DFT results

Compound	Space group	System	Method	Remark	Result	measured
Co3GeSi	Cmcm	no spin	WC	-	calculated band-gap energy 0.00 eV	-
BiCsSe2	R-3m	on the lattice of SmCsSe2	DFT (r2SCAN)	-	G_H 19.01 GPa; Young's modulus E in the Hill approximation 47.92 GPa; stiffness matrix element C11 58.82 GPa; stiffness matrix element C12 15.05 GPa; stiffness matrix element C13 23.43 GPa	-
Pd3Au3In2	Pmmm	-1.5% uniaxial strain along [001]	MACE-MPA-0 (machine-learned potential)	-	mean atomic volume 17.5 Å³/atom	-
Ba2ScAl3O8	P3	-	hybrid DFT (HSE06)	-	mean atomic volume 15.8 Å³/atom	-
MnTe2	Cmce	+1.6% biaxial strain in the (001) plane, other dimensions held	DFT (LDA)	-	calculated band-gap energy 0.00 eV	-
LaCuO3	R-3c	-	BEEF-vdW	-	mean atomic volume 12.0 Å³/atom	volume = 11.54 Å³/atom (diffraction)
Pb4Cu4TeSSe4	P-1	-1.2% biaxial strain in the (100) plane	DFT-PBEsol	-	mean atomic volume 22.4 Å³/atom	-
FeCo4In5	P4/mmm	-	TM	-	density of states within about 0.2 eV of the Fermi energy 0.683 states/eV per atom; maximum spin magnetic moment on a single atom 2.314 Bohr magnetons	-
CaMg2CdTe3Se	C2/m	-	sX-LDA	-	calculated band-gap energy 0.60 eV	-
Nb4Cu3Rh	Pmmm	-	r2SCAN+rVV10	-	formation energy from the elements -0.07 eV atom⁻¹	-
V4Au	Fmmm	-	DFT (r2SCAN)	-	density ρ 9.399 g/cm³; avg. NN distance r_NN 2.529 Å; a-axis lattice constant 3.175 Å; lattice constant b 4.288 Å; unit-cell edge length c 20.80 Å; average of the 14 shortest interatomic distances from the V site 2.799 Å	-
RbLiRhF6	P312	-	AM05	without LO-TO splitting	highest-frequency Γ mode without LO–TO splitting 598 cm⁻¹	-
YIn3AlN5	R3m	-	r2SCAN+D3(BJ)-ATM	-	wavenumber of the lowest-lying optical phonon at the Brillouin zone centre (negative if imaginary) 36.10 cm⁻¹	-
Al3MoRu2	P4/mmm	-	DFT (LDA)	doubtful: it includes the strain energy of another functional's geometry	formation energy from the elements -0.45 eV atom⁻¹	-
FeCo3Pt4Ni6	Pm	-	DFT-PBEsol	-	density of states within about 0.4 eV of the Fermi energy 1.236 states/eV per atom; spin polarization P close to the Fermi level -61.56 %; maximum spin magnetic moment on a single atom 2.841 Bohr magnetons	-
Ca3PbSe4	I4/mmm	-	DFT-PBEsol	-	calculated band-gap energy 1.23 eV	-
La2PdAs2	P63/mmc	+3% biaxial strain in the (0001) plane, other dimensions held	DFT-PBEsol	-	density of states within about 0.2 eV of the Fermi energy 0.170 states/eV per atom; strain energy E_s 29.38 meV per atom; half-trace of the in-plane stress tensor (compression negative) 6.041 GPa	-
Rh2CoAs	I4/mmm	on the lattice of Rh2CoSb	DFT-PBEsol	doubtful	MAE per atom (> 0 for easy axis) 0.107 meV per atom	-
Sr2ScRuO6	C2/m	-	hybrid DFT (HSE06)	-	calculated band-gap energy 1.92 eV	-
Pt6Ag2Zn	Fmmm	+2.4% biaxial strain in the (001) plane	HISS	-	mean atomic volume 15.6 Å³/atom	-
Cd7BeS6Se2	P3m1	+1% biaxial strain in the (11-20) plane	hybrid DFT (HSE06)	-	mean atomic volume 25.2 Å³/atom	-
C18H8N4O2	P21/c	-	HSE06+D3(BJ)	doubtful: the cell isn't fully relaxed; without LO-TO splitting	highest-frequency Γ mode without LO–TO splitting 3238 cm⁻¹	-
Ti3Se5	C2/c	-	DFT (r2SCAN)	-	minimum distance from Se to its nearest neighbors 2.489 Å; largest Se–ligand distance in the first coordination shell 2.675 Å	-
Ta2C	I4/mcm	-	hybrid DFT (HSE06)	-	density of states within about 0.2 eV of the Fermi energy 0.371 states/eV per atom	-